Computed values

trigonal PdAu6AgIn2 in P3m1 was studied in r2SCAN+SOC (remark: doubtful: it includes the strain energy of another functional's geometry), where its formation energy equals -0.09 eV per atom. ZnSnO3 in R3m was studied in MACE-MPA-0+D3(BJ) (machine-learned potential), where its formation energy equals -1.61 eV per atom. Within PBE+U, Ba3SrCrO6 in C2/c is found to have a formation energy of -2.81 eV per atom. Sn2SiC in P-6m2 was studied in PET-OMAD-S (machine-learned potential) (remark: doubtful: it includes the strain energy of another functional's geometry), where its formation energy equals 1.87 eV per atom. rhombohedral Ag2Ni3NbO8 in R-3m was studied in PBE+U, where its formation energy equals -1.31 eV per atom. hexagonal TaWCo6 in P-6m2 was studied in rSCAN (remark: doubtful: it includes the strain energy of another functional's geometry), where its formation energy equals 0.00 eV per atom. Within PBE+SOC, trigonal InBPAs in P3m1 (remark: doubtful: it includes the strain energy of another functional's geometry) is found to have a formation energy of 0.12 eV per atom. tetragonal SnZn3Se4 in P4/mmm was studied in PET-OMat-S (machine-learned potential), where its formation energy equals -0.37 eV per atom. chalcopyrite ZnGeAs2 was studied in DFT-PBEsol (remark: doubtful: it includes the strain energy of another functional's geometry), where its formation energy equals -0.11 eV per atom. As measured, it has a formation enthalpy of -73.2 kJ/mol. Zn3Cd4SeTe6 in Cm was studied in PET-MAD-S 1.6 (machine-learned potential), where its formation energy equals -0.61 eV per atom. Within DFT-PBE, P-Ti3AlC is found to have a formation energy of -0.63 eV per atom. tetragonal W6IrPt in P4/mmm was studied in DFT-PBEsol, where its formation energy equals 0.01 eV per atom. Within rev-vdW-DF2, WMo3Te8 in Pmm2 is found to have a formation energy of -0.21 eV per atom. Within DFT-PBEsol, orthorhombic Hg3S2Se in Imm2 is found to have a formation energy of -0.20 eV per atom. trigonal Re2SSe3 in P3m1 was studied in r2SCAN+rVV10 (remark: doubtful: it includes the strain energy of another functional's geometry), where its formation energy equals -0.17 eV per atom. monoclinic ZrTi3O8 in P2/m was studied in vdW-DF-cx (remark: doubtful: it includes the strain energy of another functional's geometry), where its formation energy equals -3.36 eV per atom. monoclinic SnPbSi2Ge4 in Pm was studied in DFT-PBE, where its formation energy equals 0.12 eV per atom. rhombohedral In4GaN3As2 in R3m was studied in PET-MAD-S 1.6 (machine-learned potential), where its formation energy equals 0.00 eV per atom. Within vdW-DF2, In5Al3N8 in C2/m (C2/m order with 50% unlike pairs) (remark: doubtful: it includes the strain energy of another functional's geometry) is found to have a formation energy of -0.14 eV per atom. tetragonal LaBa2NbO6 in P4/mmm was studied in SevenNet-0 (machine-learned potential), where its formation energy equals -2.84 eV per atom. Within PBE+D3(BJ), trigonal SnPtSe4 in P-3m1 is found to have a formation energy of -0.37 eV per atom. Within DFT-r2SCAN, CoNiB in Ima2 (remark: doubtful: it includes the strain energy of another functional's geometry) is found to have a formation energy of -0.18 eV per atom. L12 YPt3 in Pm-3m was studied in DFT-PBEsol, where its formation energy equals -0.99 eV per atom. When it is measured, the formation enthalpy is -348 kJ/mol (give or take 0.021, by direct synthesis calorimetry). Within DFT-PBEsol, SrRuO3 in I4/mcm is found to have a formation energy of -1.91 eV per atom. Within DFT-PBEsol, monoclinic AgZn2GaO4 in P2/m is found to have a formation energy of -1.24 eV per atom. Within MACE-MPA-0 (machine-learned potential), wurtzite HgTe in P6_3mc (Cmc2₁ starting structure) is found to have a formation energy of -0.19 eV per atom. In the lab, HgTe (cubic, F-43m) shows a formation enthalpy of -32.2 kJ/mol (298 K). orthorhombic WTiO4 in Pmn2_1 was studied in DFT-r2SCAN (remark: doubtful: it includes the strain energy of another functional's geometry), where its formation energy equals -2.63 eV per atom. Within DFT-PBE, monoclinic PbCdTe2O6 in Pm (remark: doubtful: it includes the strain energy of another functional's geometry) is found to have a formation energy of -1.01 eV per atom. trigonal La2YTi3O9 in P-3m1 was studied in MACE-MPA-0 (machine-learned potential), where its formation energy equals -3.27 eV per atom. rhombohedral LuOF in R-3m was studied in SevenNet-l3i5 (machine-learned potential), where its formation energy equals -3.74 eV per atom. Within PET-OMat-S (machine-learned potential), hexagonal AgTiAl2 in P-6m2 is found to have a formation energy of -0.21 eV per atom. monoclinic Mg3HgS2Se2 in Cm was studied in DFT-r2SCAN, where its formation energy equals -1.22 eV per atom.